Simulation summary

* half-Heusler TaIrGe: DFT-PBEsol (remark: without LO-TO splitting) highest-frequency Γ mode without LO–TO splitting 209 cm-1
* Rb2Na2HgAs2 in #166: DFT-PBEsol (remark: doubtful) static dielectric constant κ 9.1
* Mg3Cd2ZnS6 in P-4m2: SCAN0 calculated lowest direct bandgap 4.272 eV
* Y8Si5C in I-4, +2.4% biaxial strain in the (001) plane, other dimensions held: HSEsol mean density of states in a window of roughly ±0.4 eV centred on EF 0.273 states/eV per atom, E_strain 15.70 meV atom⁻¹, ⟨σ∥⟩ (tension positive) 4.328 GPa
* AsSeBr in #186: rev-vdW-DF2 (remark: without LO-TO splitting) highest-frequency Γ mode without LO–TO splitting 261 cm-1
* ScTiN in P-6m2: DFT-r2SCAN volumetric mass density 4.250 g/cc, average nearest-neighbor distance 2.302 Å, lattice parameter a 3.061 Å, lattice constant c 10.28 Å, average distance from the Ti site to its first coordination shell 2.810 Å
* Be2ZnCdTe4 in #6: DFT-PBEsol static dielectric constant κ 10.4
* Zn4SbPN6 in Cm: DFT-HSE06 calculated bandgap energy 2.64 eV
* CaAu3Si in #107: r²SCAN+SOC mean density of states in a window of roughly ±0.2 eV centred on EF 0.346 states/eV per atom
* L12 MnPt3: DFT (LDA) volume per atom 14.2 Å^3/atom; vs experiment: volume = 14.83 Å³/atom (diffraction)
* BaSrAl4S4Se4 in #21, at a pressure of 2 GPa: DFT-PBEsol (remark: without LO-TO splitting) highest-frequency Γ mode without LO–TO splitting 484 cm-1
* CoAg7 in I4/mmm: DFT-PBEsol (remark: not the ground state) shear sound speed (polycrystalline) 1.937 km s⁻¹, Debye temperature from elastic wave velocities 257.6 K
* KHCl2 in #140: PET-MAD-S 1.6 (machine-learned potential) elastic stiffness constant C44 7.37 GPa, isotropic Poisson ratio (VRH) 0.264, polycrystalline longitudinal elastic wave velocity vl 3.944 km s⁻¹, shear sound speed (polycrystalline) 2.233 km s⁻¹, Debye temperature from elastic wave velocities 258.3 K
* Ni3Zn3Ga in #166: r²SCAN+rVV10 (remark: doubtful) mean density of states in a window of roughly ±0.2 eV centred on EF 0.326 states/eV per atom
* Ag3VSe4 in P-43m: PET-OMat-S (machine-learned potential) heat of formation -0.35 eV per atom
* LaPtSbO6 in #149, under biaxial strain of -0.8% in the (0001) plane: DFT-r2SCAN lattice parameter a 5.232 Å, lattice constant c 5.266 Å, volumetric mass density 7.340 g/cc, average nearest-neighbor distance 2.045 Å, shortest bond length from O to its first coordination sphere 1.994 Å, d_max from O to its first coordination shell 2.011 Å
* chalcopyrite magnesium silicon arsenide: DFT-r2SCAN volumetric mass density 3.593 g/cc, average nearest-neighbor distance 2.424 Å, lattice parameter a 5.911 Å, lattice constant c 10.70 Å, mean As–neighbor distance (2 nearest neighbors) 2.360 Å; vs experiment: a = 5.908, c = 10.6 Å
* LaCu5F8 in #119: DFT-HSE06 (remark: doubtful: two programs disagree under PBEsol) volume per atom 15.7 Å^3/atom
* SrSnO3 (strontium stannate) in #12: DFT-PBEsol volume per atom 14.9 Å^3/atom; vs experiment: SrSnO3 (Pnma): volume = 13.13 Å³/atom (diffraction)
* PbCd3Se2Te2 in #8: DFT (LDA) calculated bandgap energy 0.00 eV
* NbVMo2 in #225: DFT (LDA) (remark: without LO-TO splitting) highest-frequency Γ mode without LO–TO splitting 281 cm-1
* InAl2B2As5 in #44: PBE0 calculated bandgap energy 1.41 eV
* ZrTiPd in P4/mmm: DFT-HSE06 mean density of states in a window of roughly ±0.2 eV centred on EF 0.525 states/eV per atom, G_VRH 58.18 GPa, VRH Young's modulus 153.3 GPa, elastic stiffness constant C11 228.3 GPa, elastic stiffness constant C12 79.20 GPa, elastic stiffness constant C13 114.7 GPa
* ScV2B6 in P6/mmm: LAK volume per atom 8.6 Å^3/atom
* Sc2InN3 in #164, at a pressure of 2 GPa: DFT-r2SCAN lattice parameter a 3.229 Å, lattice constant c 7.813 Å, volumetric mass density 5.806 g/cc, average nearest-neighbor distance 2.259 Å, shortest bond length from N to its first coordination sphere 2.243 Å, d_max from N to its first coordination shell 2.311 Å
* BaCd2S3 in #71: HSEsol lowest Γ-point phonon frequency excluding acoustic modes (imaginary reported as negative) -132.6 cm-1
* InSiP in #160: PET-OMAD-S (machine-learned potential) incompressibility 70 GPa
* NaAuZn2Sn in #107, in the SrAuZn2Sn lattice: HISS mean density of states in a window of roughly ±0.2 eV centred on EF 0.324 states/eV per atom
* SiC (silicon carbide) in #12, uniaxial strain ε = -1.2% along [100]: GFN1-xTB (tight binding) volume per atom 11.5 Å^3/atom; vs experiment: unstrained SiC (24-layer polytype, R3m): volume = 10.37 Å³/atom (diffraction)
* TaMoCN in #160: DFT-HSE06 (remark: without LO-TO splitting) highest-frequency Γ mode without LO–TO splitting 743 cm-1
* SrMg2Sb2 in #164: DFT-HSE06 calculated bandgap energy 1.49 eV
* BaZrO3 (barium zirconate) in #140, shear strain of +3% between the [110] and [001] directions: r²SCAN+D3(BJ)-ATM lowest Γ-point phonon frequency excluding acoustic modes (imaginary reported as negative) 30.60 cm-1, one-third of the trace of the high-frequency dielectric tensor 4.491, n_avg (long-wavelength limit, mean over directions) 2.119; vs experiment: unstrained BaZrO3 (Pm-3m): electronic permittivity = 4